Calculations on the (11-20) surface of FeNiAs4 (No. 166) (thickness t = 8.2 Å) with RPBE (remark: doubtful) yield a vacuum work function of 4.57 eV.
Calculations on P_C in TiTaC2 (No. 166) (1 in every 14 substituted) with SCAN yield a near-Fermi-level density of states (DOS, window half-width ≈ 0.4 eV) of 0.301 states/eV per atom.
Calculations on B2 cobalt aluminide (No. 221) with PBEsol yield a bulk elastic modulus of 194 GPa. In the lab, it shows a bulk modulus of 162 GPa.
With PBE+D3(BJ), we obtain for Bi_S (site 2 of 2) in Mo2S2SeTe (No. 156) (1 in every 8 substituted) a substitutional energy of 2.20 eV.
With PBE, we obtain for the (010) surface of MnP-type palladium monosilicide (thickness t = 5.2 Å) (remark: doubtful: it includes the strain energy of another functional's geometry) an E_surf of 1.32 J m-2.
Calculations on the (010) surface of MgCdZn2O4 (No. 38) (thickness t = 8.0 Å) with revTPSS yield a vacuum work function of 4.91 eV.
With LDA, we obtain for S_Se (q = 0) (site 2 of 3) in Nb2W2S5Se3 (No. 156) (48 atoms per supercell) a near-Fermi-level density of states (DOS, window half-width ≈ 0.4 eV) of 0.371 states/eV per atom.
Calculations on a 2D sheet of Mg2Sb2Se5S with r2SCAN (remark: doubtful) yield an electron affinity (EA) of 4.98 eV.
Calculations on the (110) surface of antifluorite magnesium silicide (thickness t = 11.2 Å) with RPBE yield an electron affinity (EA) of 3.52 eV.
Calculations on the (100) surface of PtNiSi2 (Pmn21) (5.3 Å film) with SevenNet-l3i5 (machine-learned potential) yield an E_surf of 1.51 J m-2.
With PBEsol, we obtain for the (001) surface of TaW6 (No. 12) (thickness t = 21.0 Å) a near-Fermi-level density of states (DOS, window half-width ≈ 0.2 eV) of 0.495 states/eV per atom.
Calculations on Sb_Al (q = 0) in Ga2AlAsSb2 (No. 44) (30-site supercell, all Δμ = 0 relative to the elemental phases) with PBEsol (remark: doubtful) yield a formation enthalpy of 1.53 eV.